{"compound": "L10 FePd", "space_group": "P4/mmm, no. 123", "system": "at 1.5 GPa", "method": "DFT (LDA)", "remark": "doubtful: it includes the strain energy of another functional's geometry", "enthalpy relative to the CsCl-type phase [meV/atom]": -164.8}
{"compound": "AlCo2CuO4", "space_group": "C2/m, no. 12", "system": "(001) plane strained biaxially by -1%", "method": "DFT (PBE)", "maximum distance from Al to its first-shell neighbors [Å]": 1.856, "lattice strain Δd/d0 of the (001) planes [%]": 0.983}
{"compound": "Al2BiO6Sc", "space_group": "R3, no. 146", "method": "DFT (PBE)", "CBM effective mass [m0]": 0.64}
{"compound": "Co2HfSi2", "space_group": "I4/mmm, no. 139", "system": "+1.6% [001] uniaxial strain", "method": "PET-OMAD-S (machine-learned potential)", "remark": "without LO-TO splitting", "highest-frequency Γ mode without LO–TO splitting [cm⁻¹]": 509}
{"compound": "wurtzite InSb", "method": "DFT (LDA)", "remark": "without LO-TO splitting", "highest-frequency Γ mode without LO–TO splitting [cm⁻¹]": 182, "experiment": "InSb (F-43m): highest zone-centre phonon 184.8 cm⁻¹"}
{"compound": "Ge5Si", "space_group": "P-62m, no. 189", "method": "hybrid DFT (HSE06)", "computed direct band gap [eV]": 0.493}
{"compound": "Ta5Ge3", "space_group": "I4/mcm", "system": "+0.75% biaxial strain in the (001) plane", "method": "DFT (PBE)", "mean density of states in a window of roughly ±0.4 eV centred on EF [states/eV per atom]": 0.394, "total energy per atom referenced to zero strain [meV/atom]": 2.065, "average in-plane normal stress (+ tensile, − compressive) [GPa]": 2.581}
{"compound": "AsGa2In2N3", "space_group": "R3m, no. 160", "method": "PET-OMat-S (machine-learned potential)", "cell volume per atom [Å³ per atom]": 16.6}
{"compound": "Sc2Se4Zn", "space_group": "Fd-3m, no. 227", "method": "DFT (PBEsol)", "remark": "doubtful: the gap is so narrow that the bands may be crossed or inverted", "computed direct band gap [eV]": 0.056, "experiment": "band gap 1.35 eV (powder, diffuse reflectance)"}
{"compound": "TiAs", "space_group": "Fm-3m", "method": "r²SCAN+rVV10", "c44 [GPa]": 49.40, "Poisson's ratio (Hill)": 0.259, "isotropic aggregate VP [km s⁻¹]": 6.171, "transverse sound velocity vt of the polycrystalline aggregate [km s⁻¹]": 3.519, "Debye temperature from elastic constants [K]": 450.8}
{"compound": "ordered In0.5Ga0.5AlO3", "space_group": "R3, no. 146", "system": "-3% [11-20] uniaxial strain", "method": "HSE06@PBE", "computed E_gap [eV]": 4.52}
{"compound": "rhombohedral BaO3Ti", "system": "[0001]–[11-20] shear strain: +3%", "method": "DFT (PBE)", "computed direct band gap [eV]": 2.977, "experiment": "unstrained BaO3Ti (tetragonal, P4mm): smallest direct gap 3.05 eV (single crystal, 298 K, from k^2 extrapolation, optical absorption edge)"}